First-principles data

We ran r2SCAN meta-GGA on ZnBe2O3 [Cc] and found that its formation energy is -2.47 eV per atom.

We ran r2SCAN meta-GGA on Sr$_4$CdRe$_2$O$_{12}$ [R-3] and found that its volume is 13.3 Å³ per atom.

We ran VASP (PBEsol with hybrid band edges) on CuInSe$_2$ grown at 600 °C with copper share 1 and anion share 1, incorporating 30% CuGaSe$_2$ and 10^18 zinc dopant atoms per cm³ and found that its log10 of the holes per cm³ is 17.45 and its supersaturation is -0.648 eV.

When the ThP$_2$ (210) surface [Pnma] is calculated with r2SCAN+rVV10, the surface energy is 1.19 J/m².

Measurements on AgGaO2 (β, cristobalite type) find a band gap of 2.18 eV. When 2H-AgGaO$_2$ is calculated with r2SCAN+rVV10, the computed band gap is 1.14 eV.

We ran our DFT code (PBEsol) on SiC: 4H-SiC with 3 C added, in charge state +1, structure 13c2f5 and found that its energy from the start is -5.23 eV.

When a crystal of ZnO grown at anion share 1 and a temperature of 900 °C, with nitrogen doping of 10^17 per cm³ is calculated with VASP (PBEsol), the acceptor level is 0.404 eV.

We ran r2SCAN meta-GGA on interstitial H (H$_{i}$) in sapphire (Al$_2$O$_3$) and found that its binding energy of one added H atom is -3.62 eV, its volume that one added H atom takes up is 2.6 Å³ and its change of the cell's net moment with one H atom added is 1 μB.

We ran rev-vdW-DF2 on ZrSBr [Pmmn] and found that its density is 4.67 g/cm³, its energy above competing phases is -2 meV/atom and its states at Fermi level is 0.39 per eV per atom.

In the lab, PdCd (P4/mmm) shows a volume of 16.64 Å³/atom (diffraction). We ran r2SCAN meta-GGA on PdCd [P4/mmm] and found that its volume is 16.9 Å³ per atom.

When a crystal of SnS grown at anion share 0.5 and a temperature of 450 °C, with sodium doping of 10^19.85 per cm³ is calculated with our DFT code (r2SCAN) (remark: in holes, at the solubility limit), the log10 of the doping limit per cm³ is 20.37.

We ran VASP (rev-vdW-DF2) on ATS-structured SiO$_2$ at a temperature of 380 K and a pressure of 1 bar (pure Cl$_2$ gas) and found that its heat of adsorption is 28.1 kJ/mol and its barrier through the crystal is 2.04 RT.